{"compound": "MnTe", "space_group": "Cmc21", "system": "+1.2% biaxial strain in the (100) plane", "experiment": "unstrained MnTe (P63/mmc): volume = 24.89 Å³/atom (diffraction)", "method": "r2SCAN", "volume per atom [Å³ per atom]": 31.9}
{"compound": "Ca2SnSe2S", "space_group": "Imm2", "system": "+0.75% biaxial strain in the (001) plane", "method": "PBEsol", "volume per atom [Å³ per atom]": 25.2}
{"compound": "Al4P2AsSb", "space_group": "R3m", "system": "-1.5% biaxial strain in the (0001) plane", "method": "r2SCAN+D3(BJ)", "volume per atom [Å³ per atom]": 22.3}
{"compound": "Ti4Ta3VMn2", "space_group": "Amm2", "method": "PBEsol", "volume per atom [Å³ per atom]": 15.0}
{"compound": "BiSO", "space_group": "I4/mmm, tetragonal", "method": "SevenNet-0 (machine-learned potential)", "volume per atom [Å³ per atom]": 19.3}
{"compound": "Ga₃AlB₃N₇", "space_group": "R3m, rhombohedral", "system": "P = 4 GPa", "method": "PET-OMAD-S (machine-learned potential)", "volume per atom [Å³ per atom]": 8.7}
{"compound": "Pt₄Mg₃In₅", "space_group": "P4̄3m, cubic", "method": "PET-OMat-S (machine-learned potential)", "volume per atom [Å³ per atom]": 21.9}
{"compound": "Al₅AsSb₄", "space_group": "R3m, rhombohedral", "system": "ε_biax = -2.4% in the (0001) plane", "method": "PET-MAD-S 1.6 (machine-learned potential)", "volume per atom [Å³ per atom]": 27.2}
{"compound": "LiVSe3", "space_group": "Cm", "method": "PET-MAD-S 1.6 (machine-learned potential)", "volume per atom [Å³ per atom]": 25.9}
{"compound": "W₂Cu₃Zn", "space_group": "P4/mmm, tetragonal", "method": "MS2", "volume per atom [Å³ per atom]": 12.9}
{"compound": "W₂RuNi", "space_group": "Pmm2, orthorhombic", "system": "under uniaxial strain of +1% in the [001] direction", "method": "AM05", "volume per atom [Å³ per atom]": 13.8}
{"compound": "Zn3S2Se", "space_group": "I-4m2", "system": "-0.5% biaxial strain in the (100) plane", "method": "PET-OMat-S (machine-learned potential)", "volume per atom [Å³ per atom]": 21.2}
{"compound": "ZrTi₂O₆", "space_group": "Cm, monoclinic", "system": "P = 2.5 GPa", "method": "CHGNet 0.3.0 (machine-learned potential)", "volume per atom [Å³ per atom]": 11.8}
{"compound": "MgScCoNi₃", "space_group": "R3m, rhombohedral", "method": "r2SCAN", "volume per atom [Å³ per atom]": 13.3}
{"compound": "NiGe", "space_group": "P4/nmm, tetragonal", "system": "ε_biax = -3% in the (110) plane", "experiment": "unstrained NiGe (Pnma): volume = 13.40 Å³/atom (diffraction)", "method": "PBEsol", "volume per atom [Å³ per atom]": 12.3}
{"compound": "LiRuF6", "space_group": "P312", "system": "+1.2% biaxial strain in the (0001) plane", "method": "SevenNet-l3i5+D3(BJ) (machine-learned potential)", "volume per atom [Å³ per atom]": 12.3}